Computed values

When NaV2O5 (space group Pmmn) is calculated with PBE, the high-frequency dielectric constant ε∞ is 6.86. In experiments on NaV2O5 (Pmmn), the electronic permittivity is 7.7 (single crystal, along b, 300 K, oscillator fit to infrared reflectivity).